CsCl-type LiPd [Pm-3m, No. 221] was studied in DFT (r2SCAN), where its r2SCAN electron-phonon resistivity at room temperature in the lowest-resistivity direction equals 2.71 μΩ·cm, its resistivity anisotropy ρ_max/ρ_min (r2SCAN) equals 1, its phonon-limited electrical resistivity at 77 K from the Ziman formula equals 0.46 μΩ·cm, its temperature coefficient of the phonon-limited resistivity at room temperature in r2SCAN equals 0.38 % per K, its Drude relaxation time at room temperature (r2SCAN) equals 35.2 fs and its r2SCAN plasma frequency equals 7.17 eV. S1 Si1 Zr1 [P4/nmm, No. 129] was studied in DFT (r2SCAN), where its r2SCAN electron-phonon resistivity at room temperature in the lowest-resistivity direction equals 13.75 μΩ·cm, its resistivity anisotropy ρ_max/ρ_min (r2SCAN) equals 7.42, its electrical resistivity due to phonon scattering at 77 K, calculated with Ziman's formula and the r2SCAN functional equals 1.42 μΩ·cm, its temperature coefficient of the phonon-limited resistivity at room temperature in r2SCAN equals 0.42 % per K, its Drude relaxation time at room temperature (r2SCAN) equals 39.8 fs and its r2SCAN plasma frequency equals 2.52 eV. When it is measured, the plasma energy is 3.17 eV (in the basal plane, 295 K, polarised reflectivity). NiZnAs [F-43m] was studied in DFT (r2SCAN), where its r2SCAN electron-phonon resistivity at room temperature in the lowest-resistivity direction equals 18.93 μΩ·cm, its resistivity anisotropy ρ_max/ρ_min (r2SCAN) equals 1, its phonon-limited electrical resistivity at 77 K from the Ziman formula equals 3.52 μΩ·cm, its temperature coefficient of the phonon-limited resistivity at room temperature in r2SCAN equals 0.35 % per K, its Drude relaxation time at room temperature (r2SCAN) equals 6.5 fs and its r2SCAN plasma frequency equals 6.30 eV. Within DFT (r2SCAN), Ra2IrH4 [I4/mmm] is found to have a r2SCAN electron-phonon resistivity at room temperature in the lowest-resistivity direction of 11.62 μΩ·cm, a resistivity anisotropy ρ_max/ρ_min (r2SCAN) of 7.19, an electrical resistivity due to phonon scattering at 77 K, calculated with Ziman's formula and the r2SCAN functional of 3.26 μΩ·cm, a temperature coefficient of the phonon-limited resistivity at room temperature in r2SCAN of 0.383 % per K, a Drude relaxation time at room temperature (r2SCAN) of 30.1 fs and a r2SCAN plasma frequency of 3.16 eV. HfRh2Be [Fm-3m] was studied in DFT (r2SCAN), where its r2SCAN electron-phonon resistivity at room temperature in the lowest-resistivity direction equals 13.79 μΩ·cm. Within DFT (r2SCAN), Ag1 Hf1 [P4/nmm, No. 129] is found to have a r2SCAN electron-phonon resistivity at room temperature in the lowest-resistivity direction of 15.07 μΩ·cm, a resistivity anisotropy ρ_max/ρ_min (r2SCAN) of 1.47, an electrical resistivity due to phonon scattering at 77 K, calculated with Ziman's formula and the r2SCAN functional of 3.23 μΩ·cm, a temperature coefficient of the phonon-limited resistivity at room temperature in r2SCAN of 0.35 % per K, a Drude relaxation time at room temperature (r2SCAN) of 14.9 fs and a r2SCAN plasma frequency of 4.42 eV. ScTiB4 [P6/mmm] was studied in DFT (r2SCAN), where its r2SCAN electron-phonon resistivity at room temperature in the lowest-resistivity direction equals 6.75 μΩ·cm, its resistivity anisotropy ρ_max/ρ_min (r2SCAN) equals 1.18, its electrical resistivity due to phonon scattering at 77 K, calculated with Ziman's formula and the r2SCAN functional equals 0.16 μΩ·cm, its phonon-limited temperature coefficient of resistivity α (300 K) equals 0.561 % per K, its Drude relaxation time at room temperature (r2SCAN) equals 24.2 fs and its r2SCAN plasma frequency equals 5.33 eV. Li5BCH2 [P-6m2, No. 187] was studied in DFT (r2SCAN), where its r2SCAN electron-phonon resistivity at room temperature in the lowest-resistivity direction equals 13.10 μΩ·cm, its resistivity anisotropy ρ_max/ρ_min (r2SCAN) equals 61.15, its electrical resistivity due to phonon scattering at 77 K, calculated with Ziman's formula and the r2SCAN functional equals 1.67 μΩ·cm, its phonon-limited temperature coefficient of resistivity α (300 K) equals 0.44 % per K, its Drude relaxation time at room temperature (r2SCAN) equals 15.8 fs and its r2SCAN plasma frequency equals 3.99 eV. Sb3 Si1 Zr2 [P-4m2, No. 115] was studied in DFT (r2SCAN), where its r2SCAN electron-phonon resistivity at room temperature in the lowest-resistivity direction equals 21.57 μΩ·cm. H1 Pt3 Y1 [P63/mmc, No. 194] was studied in DFT (r2SCAN), where its r2SCAN electron-phonon resistivity at room temperature in the lowest-resistivity direction equals 9.49 μΩ·cm, its resistivity anisotropy ρ_max/ρ_min (r2SCAN) equals 8.32, its electrical resistivity due to phonon scattering at 77 K, calculated with Ziman's formula and the r2SCAN functional equals 4.23 μΩ·cm, its temperature coefficient of the phonon-limited resistivity at room temperature in r2SCAN equals 0.365 % per K, its Drude relaxation time at room temperature (r2SCAN) equals 25.1 fs and its r2SCAN plasma frequency equals 2.92 eV. Ba1 Ir2 P2 [I4/mmm, No. 139] was studied in DFT (r2SCAN), where its r2SCAN electron-phonon resistivity at room temperature in the lowest-resistivity direction equals 35.97 μΩ·cm, its resistivity anisotropy ρ_max/ρ_min (r2SCAN) equals 1.12, its electrical resistivity due to phonon scattering at 77 K, calculated with Ziman's formula and the r2SCAN functional equals 6.08 μΩ·cm, its temperature coefficient of the phonon-limited resistivity at room temperature in r2SCAN equals 0.37 % per K, its Drude relaxation time at room temperature (r2SCAN) equals 7.0 fs and its r2SCAN plasma frequency equals 4.33 eV. H2 O1 Y2 [P-3m1, No. 164] was studied in DFT (r2SCAN), where its r2SCAN electron-phonon resistivity at room temperature in the lowest-resistivity direction equals 13.68 μΩ·cm, its resistivity anisotropy ρ_max/ρ_min (r2SCAN) equals 1.35, its electrical resistivity due to phonon scattering at 77 K, calculated with Ziman's formula and the r2SCAN functional equals 1.45 μΩ·cm, its temperature coefficient of the phonon-limited resistivity at room temperature in r2SCAN equals 0.423 % per K, its Drude scattering time τ at room temperature equals 16.1 fs and its r2SCAN plasma frequency equals 4.29 eV. Al2 Li1 Pd1 [Fm-3m, No. 225] was studied in DFT (r2SCAN), where its r2SCAN electron-phonon resistivity at room temperature in the lowest-resistivity direction equals 5.79 μΩ·cm, its resistivity anisotropy ρ_max/ρ_min (r2SCAN) equals 1, its electrical resistivity due to phonon scattering at 77 K, calculated with Ziman's formula and the r2SCAN functional equals 0.69 μΩ·cm, its phonon-limited temperature coefficient of resistivity α (300 K) equals 0.39 % per K, its Drude relaxation time at room temperature (r2SCAN) equals 16.0 fs and its r2SCAN plasma frequency equals 7.27 eV. Within DFT (r2SCAN), LiHf2Re [Fm-3m] is found to have a r2SCAN electron-phonon resistivity at room temperature in the lowest-resistivity direction of 21.28 μΩ·cm. Within DFT (r2SCAN), Ba1 Ca3 Hg4 [P4/mmm, No. 123] is found to have a r2SCAN electron-phonon resistivity at room temperature in the lowest-resistivity direction of 18.77 μΩ·cm, a resistivity anisotropy ρ_max/ρ_min (r2SCAN) of 1.74, an electrical resistivity due to phonon scattering at 77 K, calculated with Ziman's formula and the r2SCAN functional of 4.98 μΩ·cm, a temperature coefficient of the phonon-limited resistivity at room temperature in r2SCAN of 0.34 % per K, a Drude relaxation time at room temperature (r2SCAN) of 8.9 fs and a r2SCAN plasma frequency of 5.01 eV. FeSi [Pm-3m] was studied in DFT (r2SCAN), where its r2SCAN electron-phonon resistivity at room temperature in the lowest-resistivity direction equals 12.37 μΩ·cm, its resistivity anisotropy ρ_max/ρ_min (r2SCAN) equals 1, its phonon-limited electrical resistivity at 77 K from the Ziman formula equals 1.91 μΩ·cm, its temperature coefficient of the phonon-limited resistivity at room temperature in r2SCAN equals 0.38 % per K, its Drude relaxation time at room temperature (r2SCAN) equals 79.1 fs and its r2SCAN plasma frequency equals 2.24 eV.